hcp nickel / GGA-PBE / unit cell dimension a 2.481 Å / c-axis lattice parameter 4.089 Å / ρ_calc 8.943 g/cm³ / ⟨dNN⟩ 2.481 Å / avg. distance from Ni to its 12 NNs 2.489 Å [lab value: a = 2.5, c = 4.09 Å (hexagonal, condensed from nickel vapour); Ni (Fm-3m): density 8.9 g/cm³ (fibre)]
C, sheet, two layers, parallel, C over a hollow / r²SCAN+rVV10 / unit cell dimension a 2.457 Å / ⟨dNN⟩ 1.419 Å / out-of-plane distance between the outermost atoms 3.373 Å / center-to-center interlayer distance 3.373 Å
monoclinic ordered Ga₀.₅Al₀.₅As₀.₇₅Sb₀.₂₅ (C2) / GGA-PBEsol / unit cell dimension a 12.93 Å / b lattice parameter 5.791 Å / c-axis lattice parameter 5.791 Å / ρ_calc 4.623 g/cm³ / ⟨dNN⟩ 2.480 Å / β (conventional cell) 116.6 degrees
hexagonal ordered W₀.₅Mo₀.₅Se₂ (P6̄m2) / rev-vdW-DF2 / unit cell dimension a 3.301 Å / c-axis lattice parameter 13.14 Å / ρ_calc 7.981 g/cm³ / ⟨dNN⟩ 2.535 Å / avg. distance from Se to its 3 NNs 2.535 Å
indium monoselenide (InSe), nanosheet, 180°-twisted bilayer, Se-on-In stacking / PBE+D3(BJ) / unit cell dimension a 4.030 Å / ⟨dNN⟩ 2.662 Å / out-of-plane distance between the outermost atoms 13.77 Å / center-to-center interlayer distance 8.386 Å
tetragonal Re₃Ir (I4/mmm) / r²SCAN / unit cell dimension a 3.875 Å / c-axis lattice parameter 7.752 Å / ρ_calc 21.42 g/cm³ / ⟨dNN⟩ 2.740 Å / avg. distance from Ir to its 12 NNs 2.740 Å
TaNbN2 (P-3m1) / GGA-PBEsol / unit cell dimension a 2.950 Å / c-axis lattice parameter 11.07 Å / ρ_calc 12.02 g/cm³ / ⟨dNN⟩ 2.189 Å / avg. distance from N to its 6 NNs 2.194 Å
tantalum diselenide (TaSe₂), nanosheet, parallel-stacked bilayer with Se in the hollow position / PBE+D3(BJ) / unit cell dimension a 3.431 Å / ⟨dNN⟩ 2.598 Å / out-of-plane distance between the outermost atoms 9.665 Å / center-to-center interlayer distance 6.296 Å
LuAuGe (P63mc) / LDA / unit cell dimension a 4.347 Å / c-axis lattice parameter 6.952 Å / ρ_calc 12.98 g/cm³ / ⟨dNN⟩ 2.686 Å / avg. distance from Ge to its 10 NNs 2.898 Å [lab value: a = 4.378, c = 7.114 Å (X-ray diffraction)]
SnSe2, sheet, two layers, parallel, Se over Se / PBE+D3(BJ) / unit cell dimension a 3.820 Å / ⟨dNN⟩ 2.727 Å / out-of-plane distance between the outermost atoms 10.11 Å / center-to-center interlayer distance 6.897 Å
tetragonal AgCu₂In (P4/mmm) / GGA-PBE / unit cell dimension a 4.152 Å / c-axis lattice parameter 3.693 Å / ρ_calc 9.121 g/cm³ / ⟨dNN⟩ 2.779 Å / avg. distance from Cu to its 12 NNs 2.831 Å
AgInTe2 (I-42d) / LDA / unit cell dimension a 6.333 Å / c-axis lattice parameter 12.60 Å / ρ_calc 6.283 g/cm³ / ⟨dNN⟩ 2.719 Å / avg. distance from In to its 4 NNs 2.775 Å [lab value: a = 6.406, c = 12.56 Å (chalcopyrite), density 6.08 g/cm³ (chalcopyrite)]